Task: estimate the PBEsol+U+V (U and V by linear response) result for Fe₂TiO₆ (P312) (element: Fe).
Answer: band gap by PBEsol+U+V 1.03 eV

Q: What does PBEsol+U+V (U and V by linear response) give for MnCuP (P42/mmc) (element: Mn)?
A: The band gap by PBEsol+U+V is 0.52 eV.

Task: estimate the PBEsol+U+V (U and V by linear response) result for Ba₂CuTcO₅ (Pmmm) (element: Tc).
Answer: band gap by PBEsol+U+V 1.36 eV

Q: What does PBEsol+U+V (U and V by linear response) give for MnS₂O₇ (C2)?
A: The band gap by PBEsol+U+V is 5.20 eV.

Task: estimate the PBEsol+U+V (U and V by linear response) result for BeMnSiO4 (I-4) (element: Mn).
Answer: band gap by PBEsol+U+V 3.95 eV

Task: estimate the PBEsol+U+V (U and V by linear response) result for double perovskite Ba₂MnMoO₆ (Fm3̄m) (element: Mn).
Answer: band gap by PBEsol+U+V 2.81 eV

Q: What does PBEsol+U+V (U and V by linear response) give for NiCo₂O₂(BO₃) (P2/m) (element: Co)?
A: The band gap by PBEsol+U+V is 2.22 eV.

Q: What does PBEsol+U+V (U and V by linear response) give for scheelite-type calcium molybdate (I4₁/a) (element: Mo)?
A: The band gap by PBEsol+U+V is 4.17 eV.
Measurements on CaMoO4 (I41/a) find a band gap of 4.5 eV (tetragonal scheelite, single crystal, optical absorption).

Q: What does PBEsol+U+V (U and V by linear response) give for Mn4AsBr5 (Cm) (element: Mn)?
A: The band gap by PBEsol+U+V is 2.16 eV.

Task: estimate the PBEsol+U+V (U and V by linear response) result for LiMnVO₄ (Cmcm) (element: Mn).
Answer: band gap by PBEsol+U+V 4.08 eV

Task: estimate the PBEsol+U+V (U and V by linear response) result for CuMnWS₄ (P4̄2c) (element: Mn).
Answer: band gap by PBEsol+U+V 0.75 eV

Task: estimate the PBEsol+U+V (U and V by linear response) result for Sr₂CrVO₆ (Fm3̄m) (element: Cr).
Answer: band gap by PBEsol+U+V 2.49 eV

Q: What does PBEsol+U+V (U and V by linear response) give for Be₂CrF₆ (I4/m) (element: Cr)?
A: The band gap by PBEsol+U+V is 5.63 eV.

Q: What does PBEsol+U+V (U and V by linear response) give for KCuMnF₆ (Pccm) (element: Mn)?
A: The band gap by PBEsol+U+V is 3.14 eV.

Q: What does PBEsol+U+V (U and V by linear response) give for α-ferrous sulfate?
A: The band gap by PBEsol+U+V is 4.90 eV.

Q: What does PBEsol+U+V (U and V by linear response) give for CuFeF₆ (R3̄) (element: Cu)?
A: The band gap by PBEsol+U+V is 2.15 eV.

Task: estimate the PBEsol+U+V (U and V by linear response) result for NiAuF₆ (R3̄) (element: Ni).
Answer: band gap by PBEsol+U+V 1.48 eV